| Crystal | Space group | System | Method | V/N [Å3/atom] | measured |
|---|---|---|---|---|---|
| stannite-type Cu$_2$CdSnS$_4$ | - | ε_[001] = +2.4%, uniaxial | hybrid DFT (HSE06) | 21.7 | - |
| Hf$_3$Se$_4$Te$_2$ | P3m1 | - | r2SCAN+D3(BJ) | 27.0 | - |
| TaPt | Pmma | - | PET-OMAD-S (machine-learned potential) | 15.9 | - |
| PdNiSn$_2$ | P4/mmm | - | DFT (r2SCAN) | 17.2 | - |
| ScInSe$_3$ | P2$_1$/m | - | DFT (PBEsol) | 26.7 | - |
| Bi$_2$Cl$_2$I$_3$Br | P1 | - | DFT (LDA) | 36.4 | - |
| CoMo3 | Immm | - | EAM (force field) | 15.0 | - |
| ZnSnAs$_2$ | R3m | - | PET-MAD-S 1.6 (machine-learned potential) | 25.3 | ZnSnAs2 (I-42d): volume 25.04 Å³/atom (diffraction) |
| CaZr$_2$Ru$_2$ | I4/mmm | - | rev-vdW-DF2 | 21.8 | - |
| GaAlS2 | Pnma | - | PET-OMat-S (machine-learned potential) | 22.3 | - |
| In3NAsSb | P3m1 | - | DFT (PBEsol) | 25.4 | - |
| Hf4RhZn | P4/mmm | +1% biaxial strain in the (001) plane | TM | 18.8 | - |
| TlMgZnBO$_3$Br$_2$ | R3 | - | DFT (PBEsol) | 22.8 | - |
| ZnHg$_5$Se$_4$Te$_2$ | P3m1 | - | PBEsol+D3 | 28.3 | - |
| MgMoCl6 | R-3 | - | DFT (PBEsol) | 22.2 | - |
| CoB | Pnma | +3% equibiaxial strain in (010) | DFT (LDA) | 7.6 | unstrained CoB (Pnma): volume 7.86 Å³/atom (diffraction) |
| K$_5$PS | P4/mmm | - | SevenNet-l3i5 (machine-learned potential) | 32.8 | - |
| HfNb$_3$S$_6$ | R$\bar{3}$ | - | DFT (PBEsol) | 20.3 | - |
| RbNiBiF$_6$ | P3 | - | PBEsol0 | 17.4 | - |
| N | C222$_1$ | - | r2SCAN+D3(BJ)-ATM | 21.6 | - |
| ordered CdS$_{0.25}$Se$_{0.75}$ | R3m | -1% equibiaxial strain in (0001) | PET-OMat-S (machine-learned potential) | 28.6 | - |
| ScCuIn | F$\bar{4}$3m | - | SevenNet-l3i5 (machine-learned potential) | 20.6 | - |
| Cd4MgZnSe5Te | Cm | -3% biaxial strain in the (001) plane | hybrid DFT (HSE06) | 27.8 | - |
| SrCaLa4In2N2 | I4/mmm | +3.6% uniaxial strain along [110] | DFT (r2SCAN) | 27.4 | - |
| BaBi$_2$O$_6$ | P$\bar{3}$1m | - | PET-OMat-S (machine-learned potential) | 18.3 | - |
| In$_4$GaP$_4$As | I$\bar{4}$m2 | under 2 GPa pressure | DFT (r2SCAN) | 24.4 | - |
| Ga$_5$P$_2$AsSb$_2$ | I$\bar{4}$m2 | - | PET-MAD-S 1.6 (machine-learned potential) | 24.0 | - |
| Mo | Im-3m | -3% uniaxial strain along [001] | LAK | 16.1 | unstrained Mo (Im-3m): volume 15.58 Å³/atom (diffraction) |
| Mg2AlGaAs2O2 | Pc | - | hybrid DFT (HSE06) | 16.7 | - |
| Pb$_2$ZnSnS$_4$ | Pmm2 | - | DFT (PBEsol) | 23.0 | - |
| Y$_3$CoZn$_2$ | P4/mmm | - | hybrid DFT (HSE06) | 22.3 | - |
| TiMo$_2$Mn | F$\bar{4}$3m | - | DFT (PBEsol) | 14.0 | - |